First-principles data

Compound & Space group & System & Method & Remark & Result & experimental value \\
\hline
monoclinic Zr$_{2}$WTiSe$_{8}$ & P2/m & nanosheet, number of layers: 1 & rev-vdW-DF2 & - & mean distance to the nearest neighbour 2.592 Å; height between the outermost atoms 3.319 Å; lattice constant a 6.184 Å; lattice constant b 7.156 Å & - \\
Pt3Au2Cu & C2/m & (100) surface, 17.0 Å film & PBE & - & density of states within about 0.2 eV of the Fermi level 0.575 states/eV per atom & - \\
Cd2HgZn3Te6 & P3m1 & neutral Cd vacancy (site 2 of 2), 36-atom cell & PBEsol & - & mean outward shift of the defect site's first shell of neighbours -0.345 Å; largest shift of a host atom 0.373 Å & - \\
hcp nickel & - & (10$\bar{1}$0) facet, slab thickness = 17.2 Å & LDA & - & density of states within about 0.2 eV of the Fermi level 2.055 states/eV per atom; spin polarisation near the Fermi level -82.72 %; largest spin moment on one atom 0.696 μB & - \\
HfTi2N3 & P-3m1 & - & PBE & - & lattice constant a 3.092 Å; lattice constant c 7.492 Å; density 8.464 g/cm³; mean distance to the nearest neighbour 2.166 Å; shortest distance between two atoms 2.138 Å & - \\
tetragonal In$_{2}$PN & P$\bar{4}$m2 & neutral P vacancy, 32-atom host supercell, chemical potentials taken from the elemental phases & PBE & - & defect formation energy 0.9 eV & - \\
orthorhombic TaWMo & Amm2 & (010) facet, slab thickness = 9.0 Å & EAM (force field) & - & surface energy 2.2 J/m2 & - \\
rhombohedral K$_{2}$HCl & R$\bar{3}$m & - & PET-OMAD-S (machine-learned potential) & - & bulk modulus 15 GPa & - \\
rock-salt TiN & Fm-3m & (001) surface, 8.4 Å film & WC & - & work function 2.8 eV & TiN (Fm-3m): work function 4.6 eV \\
tetragonal Ba$_{2}$Pd$_{4}$BiAs$_{3}$ & I4mm & - & PBEsol & - & energy of formation -0.7 eV/atom & - \\
Pd16SbPI2 & I-4 & - & PBE & - & energy of formation -0.1 eV/atom & - \\
NaBiF4 & R-3m & (11-20) surface, 6.0 Å film & r2SCAN & - & electron affinity 2.3 eV & - \\
orthorhombic TaNb$_{2}$AlCN$_{3}$ & Pmm2 & - & r2SCAN & - & density 8.960 g/cm³; mean distance to the nearest neighbour 2.127 Å; lattice constant a 3.045 Å; lattice constant b 4.362 Å; lattice constant c 6.248 Å; mean distance from Nb to its 6 nearest neighbours 2.185 Å & - \\
monoclinic Pt$_{3}$SSe$_{5}$ & Cm & - & PBE+D3(BJ) & - & mean spacing of the layers 4.805 Å & - \\
2H-stannic sulfide & - & nanosheet, number of layers: 1 & PBE+D3(BJ) & - & electron affinity 5.2 eV & SnS2 (P-3m1): electron affinity 4.16 eV (single crystal, 300 K, slight surface contamination, possible band bending, XPS and IPES) \\
trigonal lanthanum lutetium oxide (LaLuO$_{3}$) & P$\bar{3}$m1 & neutral O vacancy (12-fold site), 30 atoms per supercell & HSE06@PBE & - & computed widest gap near the Fermi level 3.358 eV; computed gap between filled and empty levels 1.835 eV & undoped LaLuO3 (perovskite, Pnma): optical gap 5.6 eV \\
triclinic ReSSe & P$\bar{1}$ & nanosheet, 2-layer & PBE+D3(BJ) & - & electron affinity 4.0 eV & - \\
cubic columbium carbide (NbC) & F$\bar{4}$3m & (110) facet, slab thickness = 3.4 Å & PW91 & - & work function 4.3 eV & NbC (Fm-3m): work function 3.8 eV \\
orthorhombic antimony selenide bromide (SbSeBr) & Pnma & - & PBE+D3(BJ) & - & lattice constant a 8.271 Å; lattice constant b 3.995 Å; lattice constant c 10.21 Å & SbSeBr (Pnma): a = 8.321, b = 4.017, c = 10.23 Å (film, X-ray diffraction, on the paper's own axes) \\
orthorhombic MoFe$_{2}$B$_{4}$ & Immm & (001) facet, slab thickness = 12.5 Å & PBEsol & - & net moment 0.3 μB/atom & - \\
Cu2Al3 & P-3m1 & (0001) surface, 20.2 Å film & EAM (force field) & - & surface energy 1.0 J/m2 & - \\
orthorhombic BaPbHfZrO$_{6}$ & Pmmm & - & PBEsol & - & density 8.256 g/cm³; mean distance to the nearest neighbour 2.241 Å; lattice constant a 4.150 Å; lattice constant b 5.866 Å; lattice constant c 5.867 Å; mean distance from Ba to its 12 nearest neighbours 2.933 Å & - \\
NaCl-type stannous selenide & - & (110) facet, slab thickness = 14.9 Å & PET-OMat-S (machine-learned potential) & - & surface energy 0.3 J/m2 & - \\
hexagonal TaMoS$_{4}$ & P$\bar{6}$m2 & Cr atom occupying a Mo lattice site, 1-in-4 doping, with +1% equibiaxial strain parallel to (0001) & PBE+D3(BJ) & doubtful & density of states within about 0.4 eV of the Fermi level 0.348 states/eV per atom & - \\